Simulation summary

Calculations on InGeGaTe3 [Fmm2] with PET-OMAD-S (machine-learned potential) yield a cell volume per atom of 26.4 A^3/atom.

Calculations on TiNbAlN [P-6m2] with SevenNet-l3i5 (machine-learned potential) yield a cell volume per atom of 14.0 A^3/atom.

Calculations on FePd2S2 [Ibam] with PBEsol yield a cell volume per atom of 13.8 A^3/atom.

With r²SCAN, we obtain for ordered Pb5MgTe2.5Se3S0.5 [I4mm] a cell volume per atom of 30.5 A^3/atom.

Calculations on HfNiGe [Pnma] with PET-OMat-S (machine-learned potential) yield a cell volume per atom of 15.4 A^3/atom.

With rSCAN, we obtain for Ba2Ca2SbBiS [I4mm] a cell volume per atom of 36.1 A^3/atom.

With r²SCAN, we obtain for Mg3VRh4 [P4/mmm] a cell volume per atom of 14.4 A^3/atom.

Calculations on TaCuGe [Pnma] with PBEsol yield a cell volume per atom of 14.4 A^3/atom.

Calculations on MgY2Se3 [I4/mmm] with PBEsol yield a cell volume per atom of 22.3 A^3/atom.

Calculations on ordered AgFeRh4Al0.5Ga1.5 [I4/mmm] with PBEsol yield a cell volume per atom of 13.7 A^3/atom.

With PET-OMAD-S (machine-learned potential), we obtain for Hf2Nb3MoN6 [Amm2] a cell volume per atom of 10.6 A^3/atom.

With BLYP, we obtain for RbMnCl3 [P4/mbm] (remark: not the ground state) a cell volume per atom of 27.2 A^3/atom.

Calculations on Ni3Cu [C2/m] with PET-OMat-S (machine-learned potential) yield a cell volume per atom of 11.0 A^3/atom.

With PET-MAD-S 1.6 (machine-learned potential), we obtain for BaAgGaGe2 [I-4m2] a cell volume per atom of 22.8 A^3/atom.

Calculations on Cu8Li5Zn [C2/m] with PBEsol yield a cell volume per atom of 11.9 A^3/atom.

Calculations on Mg2Cd2SeTe3 [Amm2] with LDA yield a cell volume per atom of 30.8 A^3/atom.

With HSE06, we obtain for MgBe2P2 [P-3m1] a cell volume per atom of 14.2 A^3/atom.

With r2SCAN+D3(BJ), we obtain for BaBi2O4 [C2/m] a cell volume per atom of 19.0 A^3/atom.

Calculations on RbAg3Te2 [C2/m] with rev-vdW-DF2 yield a cell volume per atom of 35.6 A^3/atom.

Calculations on CoNiSi [Pnma] with r²SCAN yield a cell volume per atom of 10.5 A^3/atom.

With WC, we obtain for Cs3KS2 [P-4m2] a cell volume per atom of 40.2 A^3/atom.

Calculations on ordered In0.8Ga0.2As [Cm] with PBEsol yield a cell volume per atom of 27.0 A^3/atom.

With PET-MAD-S 1.6 (machine-learned potential), we obtain for ordered Ga0.2In0.8As0.4Sb0.6 [Cm] a cell volume per atom of 31.1 A^3/atom.

Calculations on SbTeS [P-1] with PBEsol yield a cell volume per atom of 27.9 A^3/atom.

Calculations on VW2Si6 [C222] with r²SCAN yield a cell volume per atom of 13.1 A^3/atom.

Calculations on LuNi2Al5 [Immm] with SevenNet-l3i5 (machine-learned potential) yield a cell volume per atom of 16.0 A^3/atom.

With r²SCAN, we obtain for Na6OTe2 [P-3m1] a cell volume per atom of 23.2 A^3/atom.

Calculations on barium titanium trisulfide [P4mm] with PBEsol yield a cell volume per atom of 21.6 A^3/atom. Measurements on BaTiS3 (P63/mmc) find a volume of 22.92 Å³/atom (diffraction).

With PET-OMAD-S (machine-learned potential), we obtain for L21 ZrPd2In a cell volume per atom of 17.4 A^3/atom.

With r2SCAN+SOC, we obtain for TaNbMo10 [C2/m] a cell volume per atom of 16.0 A^3/atom.

With LDA, we obtain for Cs2SiF6 [Fm-3m] a cell volume per atom of 17.8 A^3/atom. In experiments on it, the volume is 19.52 Å³/atom (diffraction).

Calculations on InSbS3 [Cm] with LDA yield a cell volume per atom of 22.5 A^3/atom.